Relaxed structures from a DFT study of Nb on Ba's site in BaTiO3 (R3m)

They can include metastable forms and reference structures, such as a clean host or a free molecule. Learned potentials proposed many of the starting structures, and made any amorphous part.

A periodic cell (Ba25NbO78Ti26, charge +2, atomic moments summing to 0.8 μB), relaxed in r2SCAN:
130
Lattice="-2.8399 11.4772 -4.6628 -8.5196 -1.6396 -9.3255 -5.6797 6.5584 9.3255" pbc="T T T"
O -9.914 4.134 -11.564
O -9.992 9.068 -11.583
Ti -11.376 9.818 -10.627
O -8.518 3.299 -9.277
Ba -8.525 8.2 -9.292
O -9.958 5.764 -9.233
O -11.356 8.182 -9.241
O -12.805 10.674 -9.227
O -9.898 10.688 -9.231
O -7.114 10.665 -9.233
O -14.192 13.083 -9.233
Ti -8.548 1.475 -8.209
Ti -11.343 6.563 -8.247
Ti -8.51 11.472 -8.245
Ba -8.517 4.906 -6.98
Ba -11.337 9.844 -7.001
Ba -5.675 9.827 -6.968
O -8.544 0.034 -6.893
O -9.969 2.484 -6.904
O -7.059 2.48 -6.902
O -11.36 4.897 -6.891
O -5.676 4.904 -6.898
O -12.813 7.4 -6.883
O -9.915 7.396 -6.887
O -7.121 7.39 -6.892
O -8.508 9.813 -6.89
O -12.738 12.301 -6.888
O -9.943 12.31 -6.887
Ti -11.336 3.272 -5.922
Ti -5.682 3.274 -5.914
Ti -8.499 8.198 -5.904
Ti -11.318 13.115 -5.906
Ba -8.501 1.639 -4.658
Ba -11.327 6.558 -4.653
Ba -8.51 11.472 -4.652
O -5.662 1.622 -4.557
O -9.898 4.116 -4.571
O -7.107 4.119 -4.564
O -4.212 4.144 -4.562
O -8.511 6.541 -4.551
Ba -5.676 6.552 -4.646
O -12.785 9.02 -4.582
O -7.051 9.05 -4.556
O -4.264 9.104 -4.574
O -11.368 11.45 -4.553
Ba -14.18 11.466 -4.626
O -5.719 11.504 -4.57
O -12.854 13.995 -4.579
O -15.737 14.209 -4.619
O -9.974 9.032 -4.548
O -9.937 13.947 -4.549
Ti -8.483 4.924 -3.581
Ti -11.33 9.858 -3.561
Ti -5.614 9.86 -3.58
Ti -2.823 4.795 -3.477
Ti -14.094 14.685 -3.383
Ba -11.242 3.217 -2.385
Ba -5.655 3.267 -2.313
O -2.814 3.307 -2.275
Ba -14.189 8.164 -2.297
Ba -8.471 8.22 -2.321
Ba -2.838 8.201 -2.311
Ba -11.341 13.096 -2.305
Ba -5.686 13.109 -2.319
O -14.242 13.178 -2.323
O -12.814 15.61 -2.297
O -4.188 0.847 -2.228
O -8.496 3.25 -2.227
O -9.991 5.736 -2.217
O -7.076 5.759 -2.232
O -4.276 5.765 -2.236
O -11.397 8.149 -2.239
O -5.664 8.181 -2.238
O -12.814 10.685 -2.232
O -9.941 10.651 -2.229
O -7.138 10.684 -2.212
O -4.272 10.675 -2.212
O -8.535 13.089 -2.211
O -12.876 5.643 -2.084
Ti -5.661 6.564 -1.251
Ti -2.781 1.518 -1.158
Ti -11.217 6.647 -1.158
Ti -8.511 11.477 -1.233
Ti -14.202 11.33 -1.145
Nb -13.499 4.538 -0.554
O -11.636 4.926 0.033
Ba -8.479 4.921 0.016
Ba -2.854 4.913 0.02
Ba -11.352 9.838 0.034
Ba -5.663 9.843 0.014
Ba -8.503 14.737 0.016
O -4.301 2.488 0.11
O -1.443 2.525 0.095
O -5.691 4.897 0.106
O -12.862 7.346 0.084
O -9.984 7.331 0.079
O -7.139 7.394 0.107
O -4.236 7.4 0.101
O -8.536 9.79 0.112
O -12.771 12.323 0.081
O -9.976 12.308 0.111
O -7.086 12.306 0.121
O -11.379 14.733 0.082
Ti -5.666 3.281 1.088
Ti -11.375 13.109 1.077
Ti -5.657 13.112 1.078
Ti -8.417 8.256 1.177
Ba -5.649 6.563 2.327
O -4.25 4.119 2.442
O -8.523 6.521 2.445
Ba -11.368 6.568 2.356
O -9.956 9.024 2.432
O -7.11 9.003 2.411
O -5.686 11.449 2.44
Ba -8.518 11.463 2.358
O -9.907 14.002 2.413
O -7.117 14.005 2.446
O -7.149 4.119 2.451
O -8.484 16.547 2.601
Ti -8.477 4.944 3.46
Ti -5.612 9.888 3.463
Ti -8.529 14.611 3.502
Ba -8.528 8.198 4.692
O -8.495 13.203 4.728
O -7.088 5.729 4.774
O -4.291 5.756 4.802
O -5.675 8.17 4.789
O -7.119 10.686 4.755
Ti -5.68 6.568 5.719
O -7.072 7.373 7.166

A periodic cell (Ba25NbO78Ti26, charge +3), relaxed in r2SCAN with forces of up to 0.15 eV/Å left:
130
Lattice="-2.8399 11.4772 -4.6628 -8.5196 -1.6396 -9.3255 -5.6797 6.5584 9.3255" pbc="T T T"
O -9.929 4.128 -11.581
O -9.911 9.024 -11.577
Ti -11.325 9.856 -10.651
Ba -8.532 8.198 -9.337
O -7.077 10.67 -9.268
O -8.561 3.126 -9.249
O -9.942 5.742 -9.242
O -11.339 8.168 -9.238
O -12.792 10.708 -9.231
O -9.886 10.679 -9.239
O -14.201 13.113 -9.244
Ti -8.4 1.527 -8.259
Ti -11.353 6.565 -8.269
Ti -8.581 11.511 -8.238
Ba -5.81 9.759 -7.06
O -10.001 2.429 -6.954
Ba -8.525 4.877 -7.025
Ba -11.356 9.855 -7.017
O -8.456 0.018 -6.86
O -7.062 2.493 -6.894
O -11.363 4.89 -6.911
O -5.645 4.91 -6.917
O -12.809 7.408 -6.91
O -9.922 7.386 -6.902
O -7.128 7.357 -6.933
O -8.524 9.802 -6.908
O -12.752 12.338 -6.907
O -9.947 12.315 -6.93
Ti -11.336 3.254 -5.949
Ti -5.668 3.283 -5.936
Ti -8.564 8.175 -5.919
Ti -11.402 13.157 -5.913
Ba -8.516 1.657 -4.671
Ba -5.713 6.532 -4.661
Ba -11.345 6.57 -4.682
Ba -14.178 11.508 -4.665
Ba -8.555 11.471 -4.655
O -5.414 11.518 -4.72
O -5.659 1.626 -4.572
O -9.904 4.116 -4.607
O -7.124 4.144 -4.574
O -4.21 4.144 -4.555
O -8.522 6.561 -4.579
O -12.747 9.042 -4.591
O -9.938 9.025 -4.567
O -6.943 9.076 -4.615
O -3.984 9.552 -4.636
O -11.338 11.447 -4.577
O -12.738 13.947 -4.59
O -15.524 13.962 -4.606
Ti -8.548 4.91 -3.607
Ti -2.827 4.918 -3.558
Ti -11.381 9.853 -3.606
Ti -14.236 14.822 -3.603
Ti -5.734 9.818 -3.413
O -5.592 8.252 -2.356
Ba -11.37 3.305 -2.305
O -8.513 3.287 -2.259
Ba -5.728 3.303 -2.342
O -10.074 5.729 -2.259
Ba -14.187 8.216 -2.329
Ba -8.545 8.188 -2.335
Ba -2.805 8.257 -2.332
O -12.788 10.65 -2.254
O -7.032 10.694 -2.35
Ba -11.389 13.133 -2.342
O -8.495 13.106 -2.259
Ba -5.637 13.122 -2.335
O -4.24 0.853 -2.235
O -2.78 3.267 -2.245
O -7.071 5.807 -2.232
O -4.281 5.773 -2.242
O -11.422 8.098 -2.247
O -9.878 10.675 -2.234
O -4.223 10.733 -2.22
O -14.182 13.063 -2.228
O -12.716 15.591 -2.226
O -13.082 5.698 -1.78
Ti -14.208 11.484 -1.276
Ti -3.021 1.73 -1.191
Ti -5.662 6.497 -1.21
Ti -11.391 6.567 -1.162
Ti -8.585 11.545 -1.196
Nb -0.655 -0.089 -0.701
O -1.027 2.003 -0.035
Ba -8.528 4.933 -0.01
Ba -2.826 4.961 0.013
Ba -11.346 9.854 -0.017
Ba -5.654 9.866 0.007
Ba -8.523 14.756 0.015
O -7.008 2.487 0.081
O -4.15 2.457 0.072
O -11.271 4.901 0.13
O -5.653 4.926 0.055
O -9.877 7.397 0.06
O -7.083 7.431 0.067
O -4.228 7.404 0.065
O -8.482 9.828 0.065
O -12.737 12.278 0.088
O -9.908 12.309 0.064
O -7.062 12.322 0.066
O -11.346 14.696 0.08
O -12.611 7.472 0.188
Ti -5.653 13.134 1.047
Ti -8.491 8.226 1.051
Ti -11.418 13.113 1.091
Ti -5.78 3.339 1.192
Ba -11.329 6.557 2.348
Ba -5.67 6.588 2.309
Ba -8.51 11.494 2.327
O -7.065 4.093 2.367
O -4.251 4.124 2.42
O -8.49 6.526 2.409
O -9.946 9.044 2.413
O -7.073 9.048 2.428
O -5.686 11.484 2.421
O -7.161 14.043 2.411
O -9.916 14.06 2.481
O -8.583 16.614 2.56
Ti -8.589 4.975 3.441
Ti -5.667 9.873 3.388
Ti -8.491 14.705 3.504
Ba -8.529 8.221 4.643
O -7.045 5.737 4.728
O -8.556 13.215 4.749
O -4.259 5.778 4.808
O -5.673 8.202 4.8
O -7.134 10.734 4.753
Ti -5.678 6.554 5.659
O -7.161 7.216 7.085

A periodic cell (Ba11NbO36Ti12, charge +3), relaxed in r2SCAN with forces of up to 0.22 eV/Å left:
60
Lattice="-5.6797 6.5584 -4.6628 2.8399 8.198 4.6628 5.6797 6.5584 -4.6628" pbc="T T T"
O 1.069 12.536 -7.487
Ba 0.026 9.843 -6.995
O 2.767 9.903 -6.966
O 1.456 17.273 -6.903
Ti -0.114 13.172 -6.038
Ti -2.708 8.282 -5.865
O 0.039 11.423 -4.685
O 1.498 13.938 -4.671
O 2.803 6.546 -4.625
O -1.473 8.973 -4.616
O 1.357 9.018 -4.58
O 4.205 9.015 -4.615
Ba 2.875 11.466 -4.644
O 4.249 13.942 -4.566
Ba 0.012 16.392 -4.64
O 2.886 16.442 -4.614
O -4.373 8.807 -4.51
O -1.465 13.919 -4.481
O 1.408 18.899 -4.496
Ti 5.617 9.72 -3.62
Ti 0.094 9.889 -3.569
Ti 2.884 14.698 -3.568
Ba 0.126 13.058 -2.472
Ba 0.049 3.226 -2.28
O -1.506 5.754 -2.29
O 1.329 5.751 -2.258
Ba -2.845 8.195 -2.32
Ba 2.81 8.204 -2.334
O 1.405 10.646 -2.289
O 4.199 10.675 -2.257
O -1.469 10.755 -2.292
O 2.846 13.101 -2.268
Ba 5.706 13.085 -2.313
O 1.345 15.594 -2.295
O 4.255 15.595 -2.263
O 2.774 3.238 -2.234
O 4.131 5.782 -2.195
O -0.029 8.146 -2.217
O 5.548 8.269 -2.159
O -1.558 15.433 -1.935
O -2.825 13.339 -1.844
Ti 0.051 6.57 -1.217
Ti -2.857 11.342 -1.2
Ti 2.935 11.494 -1.217
Ti 5.721 16.248 -1.184
Nb -1.981 14.337 -0.303
O -0.108 14.646 -0.069
Ba 2.821 4.9 0.02
Ba 0.009 9.824 -0.008
O -1.408 12.501 -0.026
Ba 2.856 14.754 -0.005
O -0.001 4.809 0.073
O 1.436 7.339 0.119
O 2.874 9.787 0.133
O 1.417 12.278 0.086
O 4.272 12.296 0.052
Ti 2.819 8.206 1.098
Ti 5.73 13.142 1.076
Ti 0.206 12.975 1.242
O 1.341 9.07 2.364

A periodic cell (Ba25NbO78Ti26, charge +3), relaxed in r2SCAN with forces of up to 0.13 eV/Å left:
130
Lattice="-2.8399 11.4772 -4.6628 -8.5196 -1.6396 -9.3255 -5.6797 6.5584 9.3255" pbc="T T T"
O -10.249 9.217 -12.106
O -9.903 4.132 -11.569
Ti -11.464 9.872 -10.643
O -8.5 3.27 -9.288
O -11.305 8.173 -9.336
Ba -8.499 8.184 -9.271
O -9.874 10.633 -9.329
O -12.776 10.652 -9.255
O -14.17 13.059 -9.251
O -9.951 5.744 -9.226
O -7.096 10.653 -9.22
Ti -11.332 6.564 -8.271
Ti -8.499 11.457 -8.272
Ti -8.554 1.487 -8.225
Ba -8.508 4.901 -6.99
Ba -11.327 9.827 -7.035
Ba -5.667 9.832 -6.955
O -8.613 0.07 -6.87
O -9.975 2.496 -6.928
O -7.055 2.483 -6.903
O -11.368 4.898 -6.882
O -5.661 4.907 -6.903
O -12.8 7.409 -6.91
O -9.908 7.395 -6.905
O -7.113 7.386 -6.908
O -8.508 9.803 -6.905
O -12.729 12.286 -6.898
O -9.946 12.282 -6.927
Ti -11.322 3.275 -5.932
Ti -5.678 3.274 -5.93
Ti -8.49 8.193 -5.913
Ti -11.295 13.087 -5.93
Nb -16.19 15.929 -4.946
Ba -8.487 1.643 -4.669
Ba -11.319 6.551 -4.678
Ba -8.5 11.465 -4.668
O -15.582 14.119 -4.683
O -5.656 1.601 -4.575
O -9.88 4.107 -4.586
O -7.091 4.116 -4.57
O -4.197 4.14 -4.572
O -8.495 6.532 -4.567
Ba -5.663 6.554 -4.649
O -12.761 9.018 -4.587
O -9.956 9.017 -4.555
O -7.027 9.04 -4.575
Ba -14.17 11.445 -4.648
O -11.343 11.434 -4.575
O -5.687 11.49 -4.593
O -9.917 13.932 -4.568
O -4.205 9.106 -4.504
O -12.789 13.944 -4.549
Ti -8.465 4.922 -3.594
Ti -11.33 9.844 -3.602
Ti -5.616 9.881 -3.591
Ti -2.815 4.791 -3.497
Ti -13.997 14.638 -3.381
Ba -11.206 3.199 -2.42
Ba -5.649 3.263 -2.33
O -2.823 3.316 -2.274
Ba -14.186 8.152 -2.295
Ba -8.462 8.212 -2.337
Ba -2.841 8.187 -2.317
Ba -11.301 13.069 -2.299
Ba -5.72 13.128 -2.346
O -14.258 13.19 -2.282
O -12.846 15.606 -2.267
O -4.221 0.846 -2.234
O -8.488 3.234 -2.23
O -10.006 5.738 -2.246
O -7.079 5.748 -2.238
O -4.272 5.766 -2.245
O -11.413 8.13 -2.236
O -5.668 8.164 -2.223
O -9.931 10.641 -2.227
O -12.811 10.692 -2.249
O -7.143 10.676 -2.234
O -4.345 10.704 -2.189
O -8.532 13.081 -2.217
O -12.914 5.601 -1.875
Ti -5.657 6.557 -1.26
Ti -8.514 11.463 -1.252
Ti -2.797 1.547 -1.209
Ti -11.216 6.643 -1.181
Ti -14.193 11.318 -1.16
O -11.48 4.822 -0.03
Ba -8.466 4.916 0.006
Ba -2.853 4.909 0.011
Ba -11.345 9.829 0.025
Ba -5.676 9.825 0.007
Ba -8.496 14.723 -0.001
O -4.293 2.49 0.103
O -1.425 2.501 0.071
O -5.687 4.892 0.105
O -9.968 7.322 0.079
O -7.137 7.38 0.119
O -4.222 7.398 0.096
O -8.522 9.776 0.11
O -12.753 12.313 0.077
O -9.96 12.3 0.115
O -7.06 12.295 0.11
O -11.369 14.724 0.077
O -12.843 7.272 0.157
Ti -5.667 3.275 1.073
Ti -11.371 13.096 1.071
Ti -5.661 13.108 1.063
Ti -8.434 8.233 1.153
Ba -5.643 6.559 2.342
Ba -8.511 11.456 2.347
O -7.16 4.107 2.441
Ba -11.355 6.57 2.355
O -9.952 9.019 2.421
O -7.09 8.997 2.427
O -5.677 11.442 2.432
O -9.893 14.027 2.418
O -7.117 14.014 2.408
O -4.252 4.129 2.455
O -8.515 6.504 2.462
O -8.471 16.614 2.818
Ti -5.624 9.876 3.427
Ti -8.446 4.938 3.485
Ti -8.523 14.606 3.493
Ba -8.516 8.195 4.683
O -8.473 13.193 4.718
O -7.062 5.696 4.802
O -5.628 8.138 4.83
O -7.099 10.674 4.758
O -4.286 5.739 4.901
Ti -5.684 6.566 5.791
O -7.15 7.415 7.067

A periodic cell (Ba11NbO36Ti12, charge +3), relaxed in r2SCAN with forces of up to 0.20 eV/Å left:
60
Lattice="-5.6797 6.5584 -4.6628 2.8399 8.198 4.6628 5.6797 6.5584 -4.6628" pbc="T T T"
Ba -0.032 9.871 -6.943
O 1.44 12.321 -6.865
O 0.008 14.769 -6.919
O -1.382 12.302 -6.83
O 1.441 17.265 -6.82
Ti 0.021 13.138 -5.995
Ti 2.735 8.283 -5.839
Ti -2.869 8.09 -5.672
O 3.398 6.606 -4.658
Ba 2.837 11.477 -4.658
O 1.625 19.157 -4.671
Ba 0.005 6.554 -4.631
O 1.478 8.962 -4.586
O -1.395 9.065 -4.571
O 4.352 9.095 -4.636
O 1.454 14.023 -4.571
O 4.22 13.991 -4.572
O -2.683 6.645 -4.455
O -4.186 9.156 -4.529
O 0.046 11.416 -4.519
O -1.42 14.021 -4.51
O 2.855 16.512 -4.533
Ti 5.701 9.785 -3.605
Ti -0.056 9.866 -3.517
Ti 2.799 14.665 -3.504
Ti 2.769 4.87 -3.387
Ba 2.892 8.19 -2.372
Ba 5.546 13.046 -2.377
Ba -0.025 3.297 -2.294
O 2.816 3.317 -2.343
O 1.473 5.796 -2.335
Ba -2.843 8.201 -2.27
Ba -0.015 13.133 -2.325
O 2.786 13.153 -2.279
O 5.663 17.98 -2.298
O -1.37 5.746 -2.211
O -0.003 8.179 -2.234
O -1.419 10.713 -2.223
O 1.445 10.658 -2.209
O 4.188 10.697 -2.224
O 1.25 15.624 -2.215
O 4.316 15.56 -2.189
O -1.678 15.374 -1.627
Ti -0.061 6.572 -1.228
Ti 2.8 11.446 -1.23
Ti -2.857 11.327 -1.136
Ba 2.841 4.952 0.041
O 1.448 7.45 0.04
Ba -0.017 9.845 0.035
Ba 5.67 9.857 0.028
O 4.376 12.424 0.046
O -1.516 12.702 -0.008
O 0.045 4.952 0.08
O 2.865 9.898 0.147
O 1.33 12.346 0.087
Ti 2.795 8.211 0.97
Ti -0.059 13.177 1.087
O 2.681 6.652 2.448
O 1.522 8.887 2.507
Nb 2.377 7.807 3.945

A periodic cell (Ba11NbO36Ti12, charge +2, atomic moments summing to 0.8 μB), relaxed in r2SCAN with forces of up to 0.17 eV/Å left:
60
Lattice="-5.6797 6.5584 -4.6628 2.8399 8.198 4.6628 5.6797 6.5584 -4.6628" pbc="T T T"
O -2.76 9.881 -6.994
Ba 0.003 9.867 -6.992
O -1.32 12.344 -6.959
O 1.491 12.305 -6.918
O 0.078 14.781 -6.899
Ti 0.066 13.121 -6.029
Ti 2.747 8.283 -5.869
O 3.124 6.542 -4.652
Ba -2.808 11.485 -4.659
Ba 2.876 11.481 -4.669
Ba 0.019 16.396 -4.658
O 1.595 19.109 -4.655
Ba 0.031 6.546 -4.647
O -2.751 6.58 -4.632
O 4.388 8.94 -4.607
O -1.321 9.038 -4.582
O 1.507 8.985 -4.614
O -4.161 9.061 -4.613
O 0.068 11.428 -4.587
O -1.404 13.958 -4.571
O 1.502 13.977 -4.591
O 2.869 16.471 -4.616
Ti 5.734 9.737 -3.63
Ti -0.019 9.871 -3.568
Ti 2.778 14.697 -3.478
Ti 2.744 4.847 -3.392
Ba 5.611 13.028 -2.4
O -2.775 3.241 -2.277
Ba 0.007 3.274 -2.319
O -1.333 5.763 -2.258
O 1.505 5.751 -2.318
Ba -2.81 8.175 -2.337
Ba 2.895 8.187 -2.344
O -1.386 10.701 -2.284
O 1.475 10.672 -2.25
Ba 0.012 13.113 -2.333
O 2.858 13.139 -2.3
O 1.463 15.593 -2.293
O 4.355 15.584 -2.26
O 0.064 8.171 -2.242
O -4.167 10.725 -2.242
O 4.227 10.668 -2.249
O -1.358 15.615 -2.232
O -2.816 13.299 -2.074
Ti -0.069 6.611 -1.204
Ti -2.793 11.341 -1.174
Ti 2.837 11.428 -1.233
Ti -0.053 16.279 -1.146
Nb 7.835 14.388 -0.549
O -1.374 7.39 0.038
Ba 0.027 9.829 0.015
O 0.044 4.848 0.068
O 1.497 7.384 0.11
O 2.85 9.846 0.09
O -1.344 12.344 0.068
O 1.431 12.335 0.069
O 4.361 12.339 0.053
Ti 2.898 8.194 1.027
Ti -0.017 13.12 1.053
O 1.556 8.93 2.568

A periodic cell (Ba25NbO78Ti26, charge +2, atomic moments summing to 0.8 μB), relaxed in r2SCAN with forces of up to 0.11 eV/Å left:
130
Lattice="-2.8399 11.4772 -4.6628 -8.5196 -1.6396 -9.3255 -5.6797 6.5584 9.3255" pbc="T T T"
O -9.958 4.088 -11.539
O -9.929 9.004 -11.526
Ti -11.361 9.832 -10.643
Ba -8.564 8.165 -9.306
O -8.554 3.194 -9.206
O -9.988 5.718 -9.197
O -11.382 8.137 -9.21
O -7.129 10.638 -9.226
O -12.829 10.657 -9.22
O -9.923 10.66 -9.208
Ti -8.521 1.527 -8.251
Ti -11.387 6.538 -8.226
Ti -8.592 11.468 -8.215
Ba -8.553 4.861 -6.973
Ba -11.386 9.821 -6.986
Ba -5.821 9.754 -7.013
O -8.515 -0.005 -6.857
O -10.009 2.437 -6.875
O -7.074 2.461 -6.864
O -11.398 4.866 -6.861
O -5.678 4.886 -6.873
O -7.14 7.343 -6.887
O -9.943 7.362 -6.868
O -8.549 9.774 -6.87
O -12.782 12.291 -6.876
O -9.973 12.287 -6.874
Ti -11.376 3.239 -5.898
Ti -5.709 3.254 -5.894
Ti -8.591 8.16 -5.873
Ti -11.428 13.098 -5.876
Nb -3.583 11.077 -5.165
Ba -8.544 1.629 -4.638
Ba -11.384 6.534 -4.63
Ba -5.735 6.513 -4.612
O -7.05 9.03 -4.555
O -4.171 9.255 -4.589
O -5.465 11.44 -4.605
Ba -14.207 11.468 -4.617
Ba -8.582 11.451 -4.62
O -12.826 13.924 -4.553
O -5.687 1.596 -4.528
O -9.944 4.091 -4.545
O -7.146 4.107 -4.533
O -4.248 4.118 -4.515
O -8.542 6.521 -4.54
O -12.784 9.014 -4.546
O -9.975 9.004 -4.545
O -11.374 11.425 -4.54
O -9.907 13.941 -4.529
O -15.636 13.972 -4.548
Ti -8.579 4.894 -3.551
Ti -11.409 9.799 -3.553
Ti -14.294 14.797 -3.584
Ti -2.861 4.855 -3.51
Ti -5.828 9.745 -3.354
Ba -11.396 3.268 -2.286
Ba -5.75 3.258 -2.295
Ba -14.218 8.167 -2.28
Ba -8.591 8.151 -2.281
O -5.659 8.208 -2.277
Ba -2.852 8.195 -2.282
O -7.074 10.658 -2.287
O -4.222 10.679 -2.258
Ba -11.438 13.102 -2.306
Ba -5.691 13.096 -2.293
O -4.215 0.802 -2.196
O -8.544 3.234 -2.207
O -2.836 3.233 -2.231
O -12.827 5.713 -2.156
O -10.003 5.725 -2.219
O -4.306 5.741 -2.197
O -7.085 5.76 -2.196
O -11.392 8.14 -2.222
O -12.824 10.635 -2.217
O -9.908 10.659 -2.207
O -14.235 13.041 -2.195
O -8.531 13.083 -2.22
O -12.751 15.578 -2.203
Ti -11.451 6.508 -1.205
Ti -14.241 11.439 -1.225
Ti -2.995 1.707 -1.126
Ti -5.698 6.449 -1.15
Ti -8.639 11.51 -1.144
Ba -8.571 4.906 0.027
Ba -11.396 9.805 0.024
Ba -5.689 9.826 0.047
O -4.232 2.4 0.088
O -1.369 2.364 0.098
O -11.337 4.89 0.114
O -5.687 4.888 0.1
Ba -2.849 4.905 0.061
O -12.769 7.394 0.113
O -9.906 7.39 0.132
O -7.119 7.389 0.115
O -4.265 7.372 0.118
O -8.512 9.805 0.101
O -12.763 12.274 0.129
O -9.942 12.274 0.095
O -7.095 12.293 0.114
O -11.373 14.679 0.121
Ba -8.555 14.74 0.056
O -5.71 14.716 0.12
Ti -8.537 8.194 1.1
Ti -11.447 13.096 1.143
Ti -5.684 13.094 1.078
Ti -5.811 3.289 1.23
Ba -11.39 6.543 2.336
O -7.097 4.074 2.424
O -4.27 4.083 2.447
Ba -5.704 6.552 2.367
Ba -8.543 11.439 2.363
O -8.517 6.5 2.466
O -9.963 9.018 2.466
O -7.095 9.024 2.465
O -4.316 9.019 2.461
O -5.71 11.45 2.454
O -9.936 13.975 2.478
O -7.169 13.982 2.452
O -8.589 16.521 2.65
Ti -5.7 9.839 3.429
Ti -8.613 4.938 3.474
Ti -8.529 14.604 3.526
Ba -8.556 8.18 4.697
O -7.104 5.722 4.827
O -4.325 5.717 4.822
O -5.73 8.163 4.816
O -7.162 10.688 4.793
O -8.57 13.149 4.779
Ti -5.692 6.552 5.747
O -7.032 7.254 7.287

A periodic cell (Ba11NbO36Ti12, charge +2, atomic moments summing to 0.8 μB), relaxed in r2SCAN with forces of up to 0.31 eV/Å left:
60
Lattice="-5.6797 6.5584 -4.6628 2.8399 8.198 4.6628 5.6797 6.5584 -4.6628" pbc="T T T"
Ba 0.057 9.842 -6.956
O -1.461 12.28 -6.915
O 1.378 12.325 -6.895
O -0.022 14.758 -6.895
O 1.45 17.247 -6.909
Ti 0.009 13.132 -5.993
Ti -2.707 8.281 -5.84
O -3.175 6.596 -4.674
Ba 2.847 11.47 -4.655
Ba 0.015 6.564 -4.648
O 2.759 6.561 -4.556
O -1.497 8.972 -4.612
O 1.378 9.022 -4.592
O 4.2 9.086 -4.58
O -0.033 11.421 -4.582
Ba -2.839 11.478 -4.623
O 1.452 13.987 -4.592
O 4.215 13.973 -4.598
Ba 0.008 16.392 -4.632
O 2.858 16.467 -4.575
Ti 5.652 9.766 -3.624
Ti 2.964 4.946 -3.507
Ti 0.123 9.878 -3.506
Ti 2.86 14.678 -3.547
Ti -2.76 4.843 -3.423
Ba 0.096 13.067 -2.402
Ba 0.022 3.274 -2.305
O 2.809 3.262 -2.281
O -1.467 5.761 -2.34
Ba -2.866 8.184 -2.347
Ba 2.859 8.206 -2.333
O 1.387 10.63 -2.301
O 2.851 13.131 -2.292
Ba 5.706 13.087 -2.315
O 4.384 15.59 -2.253
O 1.363 5.757 -2.223
O -0.021 8.154 -2.239
O -1.457 10.696 -2.215
O 4.203 10.678 -2.217
O -1.499 15.485 -2.172
O 1.392 15.595 -2.239
O -2.799 13.231 -2.133
Ti 0.035 6.563 -1.226
Ti -2.854 11.333 -1.179
Ti 2.953 11.517 -1.163
Ti 5.753 16.224 -1.105
Nb -2.218 14.43 -0.638
O 1.316 2.452 0.034
Ba -0.002 9.838 0.01
O 4.196 12.296 0.039
O 1.306 12.372 0.016
O -1.607 12.607 0.025
O -0.039 4.895 0.08
O 1.393 7.397 0.103
O 4.198 7.407 0.08
O 2.791 9.845 0.11
O 7.031 12.361 0.069
Ti 2.829 8.208 1.023
O -0.003 11.509 2.287
O 1.566 8.939 2.655
